Computed values

In experiments on ReO3 (Pm-3m), the volume is 13.02 Å³/atom (diffraction).
Q: What does DFT-PBE give for ReO3 [P-31c, no. 163]?
A: The mean atomic volume is 12 A^3/atom.

Q: What does r2SCAN+U give for MnCo2Li5O8 [P-1, no. 2]?
A: The mean atomic volume is 8 A^3/atom.